HSEsol gives Mg2GeSiO6 [R3] a calculated largest gap near E$_F$ of 6.164 eV and a calculated energy gap between occupied and unoccupied states of 6.164 eV.
r²SCAN+D4 predicts that a neutral S interstitial in Cd3Hg2S4Se [Cm] (30-atom cell) (remark: doubtful) has a calculated largest gap near E$_F$ of 0.313 eV.
DFT-HSE06 gives a Va$_{\mathrm{S}}^{0}$ center (site 1 of 2) in Ge$_4$S$_2$SeTe [Pm] (32-atom host supercell) a calculated largest gap near E$_F$ of 0.718 eV and a calculated energy gap between occupied and unoccupied states of 0.718 eV.
DFT-PBE gives a F$_{\mathrm{i}}^{0}$ center in ScInNb$_2$O$_8$ [P2] (24-atom host supercell) a calculated largest gap near E$_F$ of 1.725 eV and a calculated energy gap between occupied and unoccupied states of 1.055 eV.
PBE+D3(BJ) predicts that a Sn$_{\mathrm{Ga}}$ center (site 2 of 2) in Ga$_3$AlP$_4$ [Amm2] (site fraction 1/12) has a calculated largest gap near E$_F$ of 1.301 eV and a calculated energy gap between occupied and unoccupied states of 0.000 eV.
DFT-r2SCAN gives Sn3GeO8 [Cmmm] a calculated largest gap near E$_F$ of 1.169 eV and a calculated energy gap between occupied and unoccupied states of 1.169 eV.
HSE06@PBE predicts that a neutral Cl interstitial in Cs2ClBr [P4/mmm] (under +1.2% of biaxial strain in the (001) plane, 32-atom cell) has a calculated largest gap near E$_F$ of 3.313 eV, a calculated energy gap between occupied and unoccupied states of 1.403 eV, a total spin moment per cell of 1 μ_B and a highest spin moment of any atom of 0.196 μ_B.
DFT-PBEsol predicts that a Nb$_{\mathrm{Ti}}$ center (site 1 of 2) in HfTi$_3$O$_8$ [P2/m] (site fraction 1/6) (remark: doubtful: the moment doesn't fit the electron count, so bands are partly filled on this k-mesh) has a calculated largest gap near E$_F$ of 2.125 eV and a calculated energy gap between occupied and unoccupied states of 0.000 eV.
r²SCAN+rVV10 predicts that Sn$_4$SSe$_7$ [P3m1] has a calculated largest gap near E$_F$ of 0.675 eV and a calculated energy gap between occupied and unoccupied states of 0.675 eV.
DFT-r2SCAN gives a sheet of Cu2WP2Cl2 a calculated largest gap near E$_F$ of 0.957 eV and a calculated energy gap between occupied and unoccupied states of 0.957 eV.
mBJ predicts that a neutral O vacancy (4-fold site) in SnSiO4 [Cmmm] (24-atom cell) has a calculated largest gap near E$_F$ of 3.170 eV and a calculated energy gap between occupied and unoccupied states of 3.170 eV.
GFN1-xTB (tight binding) predicts that a neutral Li interstitial in WMoS4 [R3m] (24-atom cell) (remark: doubtful: it relaxed to a cell whose proportions differ from the given one's by over 8%) has a calculated largest gap near E$_F$ of 0.441 eV and a calculated energy gap between occupied and unoccupied states of 0.000 eV. Experiment gives Mo0.5W0.5S2 (R3m) a band gap of 2.2 eV (nanostructure, 1 layer, 295 K, scanning tunnelling spectroscopy).
WC gives a N$_{\mathrm{O}}$ center (next to 3 Nb) in B-Nb$_2$O$_5$ [C2/c] (site fraction 1/20) a calculated largest gap near E$_F$ of 1.310 eV and a calculated energy gap between occupied and unoccupied states of 0.911 eV. As measured, undoped Nb2O5 (amorphous) has a band gap of 3.4 eV.
DFT-r2SCAN predicts that FeOF [Pmn2$_1$] has a calculated largest gap near E$_F$ of 1.846 eV and a calculated energy gap between occupied and unoccupied states of 1.846 eV.
r²SCAN+D3(BJ) predicts that a Sb$_{\mathrm{Se}}$ center in trigonal Se [P3$_1$21] (site fraction 1/27) has a calculated largest gap near E$_F$ of 0.363 eV and a calculated energy gap between occupied and unoccupied states of 0.000 eV. Measurements on undoped Se (hexagonal (grey, metallic), P3121) find a band gap of 1.79 eV (300 K).
SCAN predicts that a Ge$_{\mathrm{Al}}$ center (next to 3 As and 1 Sb) in Al$_3$As$_2$Sb [Cm] (site fraction 1/15) has a calculated largest gap near E$_F$ of 0.846 eV and a calculated energy gap between occupied and unoccupied states of 0.000 eV.
HSEsol gives GaAl$_5$N$_6$ [P3m1] a calculated largest gap near E$_F$ of 4.798 eV and a calculated energy gap between occupied and unoccupied states of 4.798 eV.
DFT-PBE predicts that P substituting for Si (site 3 of 5) in SiGe [Cm] (1 in 15) has a calculated largest gap near E$_F$ of 0.477 eV and a calculated energy gap between occupied and unoccupied states of 0.000 eV. When Si0.5Ge0.5 (alloy, amorphous) is measured, the optical gap is 1.45 eV (film, hydrogenated a-Si,Ge:H, about 50 at.% Ge, glow discharge, Tauc plot).
HSE06@PBE predicts that Cs$_5$RbCl$_6$ [P$\bar{3}$m1] has a calculated largest gap near E$_F$ of 6.293 eV and a calculated energy gap between occupied and unoccupied states of 6.293 eV.
DFT-PBEsol gives a W$_{\mathrm{Mo}}^{0}$ center in MoWO$_6$ [P4mm] (32-atom host supercell) a calculated largest gap near E$_F$ of 0.240 eV and a calculated energy gap between occupied and unoccupied states of 0.240 eV.
DFT (LDA) predicts that BeCd$_4$Zn$_3$Te$_8$ [Pm] has a calculated largest gap near E$_F$ of 0.934 eV and a calculated energy gap between occupied and unoccupied states of 0.934 eV.
DFT-PBE gives PbF2 [Immm] (under +1.6% of biaxial strain in the (110) plane) a calculated largest gap near E$_F$ of 4.373 eV and a calculated energy gap between occupied and unoccupied states of 4.373 eV. In the lab, unstrained PbF2 (CaF2 type, Fm-3m) shows a band gap of 5.0 eV (approximate).
DFT-HSE06 predicts that a F$_{\mathrm{O}}$ center (site 2 of 2) in BaSr$_2$Ti$_3$O$_9$ [P$\bar{3}$m1] (site fraction 1/18) (remark: doubtful: the moment doesn't fit the electron count, so bands are partly filled on this k-mesh) has a calculated largest gap near E$_F$ of 3.130 eV, a calculated energy gap between occupied and unoccupied states of 0.000 eV, a total spin moment per cell of 0.500 μ_B and a highest spin moment of any atom of 0.125 μ_B.
DFT-r2SCAN gives α-Si3N4 [P31c] a calculated largest gap near E$_F$ of 5.361 eV and a calculated energy gap between occupied and unoccupied states of 5.361 eV. When Si3N4 (P31c) is measured, the optical gap is 5.6 eV (powder, diffuse reflectance edge).